1. Ga₂SrO₄ in Pnma, #62: hybrid DFT (HSE06) calculated band gap 4.64 eV [observed: Ga2SrO4 (phase not stated): optical gap 4.7 eV (optical absorption)]
2. Hf3In5 in Pmmm: OFR2 density of states within about 0.2 eV of the Fermi level 0.473 states/eV per atom
3. InB4N5 in I-4: DFT-PBEsol hole mass (harmonic mean over directions) 0.988 m_e, shear modulus (Hill average) 218.2 GPa, Young's modulus (Hill average) 528.3 GPa, elastic constant C11 563.8 GPa, elastic constant C12 145.7 GPa
4. Pt₃Hf₅ in P4/mmm, #123: DFT (r2SCAN) energy of formation -0.87 eV per atom
5. In3Al2P5 in C2/m, +2.4% biaxial strain in the (001) plane: DFT (r2SCAN) volume 19.4 Å³ per atom
6. K3NaAu2Sb2 in Pm: DFT-PBEsol (remark: without LO-TO splitting) top optical phonon 187 cm⁻¹
7. CuCaSr₄ in P4/mmm, #123: DFT-PBEsol volume 40.1 Å³ per atom
8. Al₂PtHf₆ in P6̄2m, #189, uniaxial strain ε = -0.8% along [11̄00]: WC density of states within about 0.2 eV of the Fermi level 0.879 states/eV per atom
9. orthorhombic BaSi2 in Pnma, at 4 GPa: DFT (r2SCAN) lattice constant a 8.693 Å, lattice constant b 6.561 Å, lattice constant c 11.26 Å, density 4.001 g/cm³, mean distance to the nearest neighbour 2.685 Å, shortest distance from Ba to its first shell of neighbours 3.299 Å [observed: BaSi2 (Pnma): a = 8.92, b = 6.75, c = 11.57 Å (diffraction, on the paper's own axes); BaSi2 (orthorhombic BaSi2 type, Pnma) at ambient pressure: density 3.54 g/cm³]
10. Pt3PdSe8 in C2/m: r²SCAN+D3(BJ) energy relative to the R-3m order 0.118 meV/atom
11. K2CdTiO4 in I-4: AM05+U (remark: doubtful) hole mass (harmonic mean over directions) 5.979 m_e
12. Au₅CrAs in P4/mmm, #123: PET-OMat-S (machine-learned potential) (remark: not the ground state) lowest optical phonon at the zone centre (negative if imaginary) 50.34 cm⁻¹
13. InAcOSe₂ in P4/nmm, #129: MS2 mean electron mass 0.97 electron masses
14. Ga₂CoS₄ in I4̄, #82, uud spin arrangement: PBE0 largest spin moment on one atom 2.475 μB
15. Ca2B2SiO7 in P-421m: SCAN (remark: doubtful: it includes the strain energy of another functional's geometry) energy of formation -3.16 eV per atom
16. TiCrIrZn in F-43m, -1% uniaxial strain along [001]: PET-OMat-S (machine-learned potential) energy relative to the unstrained cell 0.650 meV/atom, uniaxial stress, positive in tension -1.452 GPa
17. Cr₂Ta₅ in R3̄m, #166: PET-OMat-S (machine-learned potential) elastic constant C44 61.49 GPa, Poisson's ratio (Hill average) 0.378, longitudinal speed of sound in a polycrystal 4.285 km/s, transverse speed of sound in a polycrystal 1.896 km/s, elastic Debye temperature 250.8 K
18. Bi₂Al₂Ca in R3̄m, #166: DFT (r2SCAN) energy of formation -0.34 eV per atom
19. V₁₀SrO₁₅ in Cmce, #64, uniaxial strain ε = +3% along [010]: optB88-vdW net moment 0.23 μB per atom
20. NiV₃O₈ in Cm, #8: MS0 density of states within about 0.4 eV of the Fermi level 0.159 states/eV per atom, spin polarisation near the Fermi level 99.94 %, largest spin moment on one atom 1.440 μB
21. V₂C in I4/mcm, #140, in the V₂B lattice: DFT (LDA) density of states within about 0.2 eV of the Fermi level 0.566 states/eV per atom
22. Sn3P4 in P-43m: PET-OMat-S (machine-learned potential) longitudinal speed of sound in a polycrystal 4.140 km/s, transverse speed of sound in a polycrystal 2.483 km/s, elastic Debye temperature 276.8 K
23. BN in F4̄3m, #216, sheared by +3.6% between the [110] and [001] axes: DFT (LDA) calculated smallest direct gap 8.086 eV [observed: BN (hexagonal (h-BN), P63/mmc): smallest direct gap 6.4 eV (film, 300 K, photocurrent spectroscopy)]
24. RhCo₄RuMoTa in Amm2, #38, uniaxial strain ε = +1.5% along [100]: DFT-PBEsol calculated band gap 0.00 eV
25. AlNa₂H₅ in P4/mmm, #123, biaxially strained by +1.2% in the (110) plane: hybrid DFT (HSE06) mean electron mass 0.44 electron masses
26. Na2InAlS4 in I-4: DFT-PBEsol density 2.724 g/cm³, mean distance to the nearest neighbour 2.410 Å, lattice constant a 6.397 Å, lattice constant c 9.416 Å, mean distance from the S site to its 4 nearest neighbours 2.564 Å
27. epsilon-Ti2N in P42/mnm, +2.4% biaxial strain in the (100) plane: r²SCAN+D3(BJ) volume 12.4 Å³ per atom [observed: unstrained Ti2N (P42/mnm): volume 12.37 Å³/atom (diffraction)]
28. AgZnSb in P6₃mc, #186: SevenNet-0 (machine-learned potential) (remark: doubtful: it relaxed to a cell whose proportions differ from the given one's by over 8%) energy of formation 0.04 eV per atom
29. Fe₂NaSb₂ in I4/mmm, #139, uniaxial strain ε = +1.6% along [100]: DFT-PBEsol lattice constant c 17.01 Å, density 6.121 g/cm³, mean distance to the nearest neighbour 2.697 Å, shortest distance from Fe to its first shell of neighbours 2.457 Å, longest distance from Fe to its first shell of neighbours 2.604 Å, mean transverse strain -0.743 %
30. InMo₃Cr₂V₆ in Immm, #71, pressure: 9 GPa: r²SCAN+SOC density of states within about 0.4 eV of the Fermi level 0.739 states/eV per atom
31. GdAu4In6 in Fddd: PBE+U largest spin moment on one atom 6.990 μB
32. CaAs in P6̄2m, #189, +1% strain along the [0001] axis, no transverse cell relaxation: MACE-MPA-0 (machine-learned potential) energy relative to the unstrained cell 0.794 meV/atom, uniaxial stress, positive in tension 0.941 GPa